{"formula": "Sr2CuInO3S", "sg": "P4/nmm", "xc": "r2SCAN", "bulk over shear modulus": 2.39, "longitudinal sound speed [km/s]": 5.12, "transverse sound speed [km/s]": 2.65, "mean sound speed [km/s]": 2.97, "Debye temperature [K]": 349, "minimum lattice thermal conductivity [W/(m K)]": 0.90}
{"formula": "Ca3CuIn3Sn2", "sg": "P-62m", "xc": "r2SCAN", "plasma frequency [eV]": 3.23, "rms Fermi velocity [×10⁵ m/s]": 6.87, "resistivity times mean free path [×10⁻¹⁶ Ω m²]": 34.1, "lowest plasma frequency [eV]": 3.06, "highest plasma frequency [eV]": 3.54, "resistivity times mean free path along best axis [×10⁻¹⁶ Ω m²]": 26.1}
{"formula": "MoCrAs2", "sg": "Imm2", "xc": "r2SCAN", "resistivity times mean free path along worst axis [×10⁻¹⁶ Ω m²]": 375}
{"formula": "TiTaFeRu", "sg": "F-43m", "xc": "r2SCAN", "volume [Å³/atom]": 15}
{"formula": "La2SnSe", "sg": "Cmcm", "xc": "r²SCAN+rVV10", "mean interband ε2 from 800 to 2500 nm": 21}
{"formula": "C24H16Cl4Hg2N6", "sg": "P-1", "xc": "r²SCAN+rVV10", "electrons per atom (filled shells, H 1s)": 0.7, "band centre from the valence band top (filled shells, H 1s) [eV]": -5.72, "electrons per atom (filled shells, Cl 3p)": 5.6, "band centre from the valence band top (filled shells, Cl 3p) [eV]": -1.33}
{"formula": "FeZnSb2", "sg": "P-3m1", "xc": "r2SCAN", "states at the Fermi level per eV per atom of its element (Fe 3d)": 1.09, "states at the Fermi level per eV per atom of its element (Zn 3d)": 0.011, "states at the Fermi level per eV per atom of its element (Sb 5s)": 0.048, "states at the Fermi level per eV per atom of its element (Sb 5p)": 0.37}
{"formula": "Au7Zn3Ga", "sg": "C2/m", "xc": "r2SCAN", "volume [Å³/atom]": 18}
{"formula": "Ni2Co3S8", "sg": "P63mc", "xc": "HSE06", "calculated band gap [eV]": 0.0}
{"formula": "Sc3AsTe2", "sg": "C2/m", "xc": "r2SCAN", "reflectance (450 nm) [%]": 30, "reflectance (550 nm) [%]": 28, "reflectance (633 nm) [%]": 26, "reflectance (650 nm) [%]": 26}
{"formula": "CaEu2I6", "sg": "P-31m", "xc": "r²SCAN+rVV10", "distance to the next valence band of its spin [eV]": 0.00, "distance to the valence top of the other spin [eV]": 2.46}
{"formula": "InSbSe3", "sg": "Pnma", "measured": "band gap 0.92 eV (optical measurement)", "xc": "HSE06", "calculated least direct gap [eV]": 1.78, "calculated band gap with spin-orbit coupling [eV]": 1.55, "calculated least direct gap with spin-orbit coupling [eV]": 1.71}
{"formula": "Fr2SnSeS2", "sg": "C2/m", "case": "119Sn nuclear gamma resonance (NGR) spectrum", "xc": "r²SCAN+rVV10", "isomer shift against CaSnO3 or SnO2 (Sn) [mm/s]": 1.37, "quadrupole splitting (Sn) [mm/s]": 1.31, "field gradient Vzz (Sn) [×10²¹ V/m²]": -14.1, "field gradient's asymmetry (Sn)": 0.89}
{"formula": "LiPbScO4", "sg": "Imma", "xc": "HSE06", "calculated least direct gap [eV]": 2.58, "calculated band gap with spin-orbit coupling [eV]": 2.59, "calculated least direct gap with spin-orbit coupling [eV]": 2.59}
{"formula": "LiGaO2 (lithium gallate)", "sg": "Pna21", "xc": "r2SCAN", "mean Bader charge (Li) [e]": 0.90, "mean Bader charge (Ga) [e]": 1.91, "mean Bader charge (O) [e]": -1.40}
{"formula": "HfSn2", "sg": "Fddd", "xc": "r2SCAN", "absorption of a small sphere in water (400 to 700 nm) [μm²/μm³]": 11, "absorption of a small sphere in water (700 to 1350 nm) [μm²/μm³]": 5.0}
{"formula": "Sc4CSb2", "sg": "I4/mmm", "xc": "r2SCAN", "interband ε2 (3 eV)": 12, "interband ε2 (5 eV)": 9.2}
{"formula": "LiInNpCl6", "sg": "P-31c", "xc": "r²SCAN+rVV10", "electron density of states mass [m_e]": 16, "effective density of conduction states at 300 K [per cm³]": 1.6e+21, "distance to the next conduction band of its spin [eV]": 0.00, "distance to the conduction bottom of the other spin [eV]": 0.54, "hole mass [m_e]": 1.4, "hole density of states mass [m_e]": 1.0}
{"formula": "Ac2MnSbS6", "sg": "P21/c", "case": "121Sb nuclear gamma resonance (NGR) spectrum", "xc": "r2SCAN", "isomer shift against InSb (Sb) [mm/s]": -5.31, "quadrupole coupling (Sb) [mm/s]": -2.57, "field gradient Vzz (Sb) [×10²¹ V/m²]": 5.87, "field gradient's asymmetry (Sb)": 0.42}
{"formula": "SrAg4In", "sg": "F-43m", "xc": "r2SCAN", "nearest neighbours (Ag–Ag) [Å]": 2.82, "nearest neighbours (Ag–In) [Å]": 3.32, "nearest neighbours (Sr–Ag) [Å]": 3.32}
{"formula": "GdTa7O19", "sg": "P-6c2", "xc": "r²SCAN shifted to the HSE06 gap", "onset of direct absorption at 1 per μm [eV]": 5.01, "calculated onset above band gap [eV]": 0.21, "onset of direct absorption at 10 per μm [eV]": 5.29, "direct absorption at 589 nm [per μm]": 0.00, "efficiency of an ideal solar cell 0.5 μm thick by direct absorption [%]": 0.0}
{"formula": "CsTl2VCl6", "sg": "R-3", "xc": "HSE06", "calculated least direct gap [eV]": 2.93, "calculated band gap with spin-orbit coupling [eV]": 2.84}
{"formula": "double perovskite Ca2FeReO6", "xc": "r²SCAN+U", "elastic constant (C11) [GPa]": 209, "elastic constant (C12) [GPa]": 109, "elastic constant (C13) [GPa]": 97.3, "elastic constant (C22) [GPa]": 215, "elastic constant (C23) [GPa]": 109, "elastic constant (C33) [GPa]": 278}
{"formula": "RbScVBr6", "sg": "P-31c", "xc": "r²SCAN+U+rVV10", "effective density of valence states at 300 K [per cm³]": 1.7e+21, "distance to the next valence band of its spin [eV]": 0.00, "distance to the valence top of the other spin [eV]": 1.60}